Calculated properties

We ran DFT-PBE on a freestanding sheet of GeSe (biaxial strain ε_∥ = -1.5%) and found that its VBM depth below vacuum is 4.68 eV. When Hf2Mo2CN (space group Cmmm, No. 65) is calculated with DFT-PBEsol, the atomic volume is 13.7 Å³/atom. We ran DFT-r2SCAN on CaCu5 (space group P6/mmm, No. 191) ((0001) biaxial strain, ε = +1.5%) and found that its (0001) out-of-plane strain is -1.334 %. When FeSb (space group P63/mmc, No. 194) (ferromagnetic (0001) sheets with alternating magnetization) is calculated with DFT-r2SCAN, the computed electronic band gap is 0.00 eV. We ran DFT-r2SCAN on Cd2ZnSeTe2 (space group Imm2, No. 44) ((100) biaxial strain, ε = +1%) and found that its electron effective mass m* is 0.09 m₀. We ran DFT-HSE06 on Zr6MnTe2 (space group P-62m) and found that its largest local magnetic moment (spin contribution) is 3.288 μ_B. When Ag7CuNi4Sn4 (space group Pm) is calculated with MACE-MPA-0 (machine-learned potential), the G_VRH is 20.15 GPa, the VRH-averaged elastic modulus E is 55.92 GPa, the Hill-averaged Poisson ratio is 0.388, the longitudinal acoustic velocity (polycrystalline average) is 3.422 km/s, the polycrystalline shear wave velocity is 1.465 km/s and the Debye temperature from elastic constants is 192.1 K. When HfTiN (space group Cmmm, No. 65) is calculated with DFT-r2SCAN, the lattice constant a is 7.021 angstrom, the b-axis length is 7.499 angstrom, the unit-cell parameter c is 3.142 angstrom, the volumetric mass density is 9.651 g cm⁻³, the mean distance to the closest neighbouring atom is 2.132 angstrom and the shortest N–neighbor distance in the first coordination shell is 2.102 angstrom. When Co4InGe (space group P-6m2, No. 187) is calculated with DFT-PBE, the lattice constant a is 4.208 angstrom, the unit-cell parameter c is 5.059 angstrom, the volumetric mass density is 9.057 g cm⁻³ and the mean distance to the closest neighbouring atom is 2.428 angstrom. We ran DFT-PBE on GaAlPSb (space group R3m) and found that its formation enthalpy is -0.28 eV atom⁻¹. We ran DFT-PBEsol on PdCo (space group C2/m, No. 12) and found that its computed electronic band gap is 0.00 eV. Experimentally, Pd0.5Co0.5 (alloy) has a band gap of 0 eV (metallic, no gap). We ran DFT-r2SCAN on HfZrSiGe (space group Pm, No. 6) (remark: doubtful: it includes the strain energy of another functional's geometry) and found that its formation enthalpy is -0.83 eV atom⁻¹. We ran DFT-r2SCAN on PbHg2SeTe2 (space group Imm2, No. 44) (at the lattice parameters of PbCd2SeTe2) (remark: doubtful) and found that its hole effective mass (harmonic mean over directions) is 0.386 m₀. We ran PET-OMat-S (machine-learned potential) on B2 FeCo (space group Pm-3m) and found that its atomic volume is 11.5 Å³/atom. As measured, it has a volume of 11.66 Å³/atom (diffraction). When β-Si3N4 (space group P63/m, No. 176) (+0.5% axial strain in the [0001] direction) is calculated with non-SCC DFTB (tight binding), the strain energy per atom is 0.427 meV per atom and the applied uniaxial stress (σ > 0 for tension) is 2.627 GPa. We ran PBE0 on Mg3Pb5Se2Te6 (space group Cm, No. 8) and found that its computed electronic band gap is 1.44 eV.